First-principles data

compound	space group	system	method	remark	calculated smallest direct gap [eV]	measured
ZnBa3P2S	No. 123	(110) slab, 16.5 Å thick	HSE06@PBE	-	1.039	-
CuPt-ordered In0.5Ga0.5P	No. 160	(11-20) slab, 8.0 Å thick	PBE	-	1.635	bulk In0.5Ga0.5P (R3m): band gap 1.8 eV (spontaneously ordered sample, approximate value)
Al2NP	No. 156	(11-20) slab, 10.5 Å thick	PBE	-	0.978	-
ordered Cd0.5Zn0.5S	No. 160	(11-20) slab, 7.9 Å thick	HSE06@PBE	-	3.044	-
ordered In0.6Al0.4P	No. 119	(100) slab, 8.1 Å thick	PBEsol	-	1.435	In0.6Al0.4P (alloy, P63mc): band gap 2.23 eV (nanostructure, 300 K, photoluminescence)
ordered CsBr0.5Cl0.5	No. 166	(11-20) slab, 10.0 Å thick	PBEsol	-	4.028	-
zinc-blende AlP	F-43m	(110) surface, 7.7 Å film	PBE	-	1.786	bulk AlP (F-43m): smallest direct gap 3.6 eV (298 K)
zinc-blende SiC	-	(110) slab, film thickness: 10.8 Å, termination: H	HSE06@PBE	-	2.845	bulk SiC (3C, F-43m): smallest direct gap 6.0 eV (298 K)
GeO2	-	(101) film, about 7 Å thick, with S for the outermost O	HSE06	-	2.070	-
Sn3MgO4	No. 8	-	HSE06@PBE	-	2.017	-
Be3MgO4	No. 156	(11-20) slab, 7.2 Å thick	HSE06@PBE	-	5.548	-
BiSbSe3	No. 160	2D sheet, 2-layer stack	HSE06	-	0.742	-
ordered Ga0.5Al0.5Sb	No. 160	-	PBE+D3(BJ)	-	0.339	-
ordered Si0.5Ge0.25Sn0.25	No. 156	(11-20) slab, film thickness: 8.1 Å, termination: H	PBEsol	-	1.786	-
KLuF4	R-3m	(11-20) surface, 3.9 Å film	HSE06@PBE	-	8.932	-
BiSbS3	C2/m	sheet, 2 layers	r²SCAN+rVV10	-	1.060	-
Si5C	No. 119	(100) slab, film thickness: 5.4 Å, termination: H	PBEsol	-	0.202	-
rock-salt BaSe	-	(110) slab, 9.4 Å thick	r²SCAN	-	2.496	bulk BaSe (NaCl type, Fm-3m): smallest direct gap 3.66 eV (single crystal, 2 K, direct gap at X point)
GeSi2N4	No. 11	(010) slab, 7.4 Å thick	LDA	-	0.962	-
CaF2	Fm-3m	(111) surface, 15.6 Å film	PBE	-	7.045	bulk CaF2 (Fm-3m): smallest direct gap 12.1 eV (far-UV reflectance)
Al2CO	No. 187	-	PBEsol	-	1.672	-
Ba2Te3	No. 109	-	PBE	doubtful: the gap is so narrow that the bands may be crossed or inverted	0.137	-
ordered GaSe0.5S0.5	No. 186	2D sheet, 3-layer stack	r²SCAN+D3(BJ)	-	2.008	-
GaAl3PAs3	Cm	(010) surface, 4.0 Å film	SCAN	-	2.385	-
orthorhombic tridymite (SiO2)	C2221	(110) surface, 4.4 Å film	HSE06@PBE	-	7.402	bulk SiO2 (P42/mnm): optical gap 8.75 eV (single crystal, 290 K, optical absorption threshold)
Hg3AsSe3SI	No. 186	2D sheet, 1 layer thick	HSE06@PBE	-	2.688	-
SrRbCO3F	-	(11-20) slab, approximately 8 Å thick, with Se on the outermost O sites	HSE06@PBE	-	3.652	-
MoSeTe	No. 156	-	LDA	doubtful: the gap is so narrow that the bands may be crossed or inverted	0.771	-
CdTe	-	-	revPBE+D3	-	0.891	band gap 1.5 eV (bulk)
ThTe2I2	C2/m	-	HSE06	-	1.535	-
Al6As2PSb3	No. 8	-	HSE06	-	1.179	-
wurtzite GaAs	No. 186	(11-20) slab, 12.0 Å thick	r²SCAN	-	1.601	bulk GaAs (sphalerite, F-43m): band gap 1.43 eV (at Γ)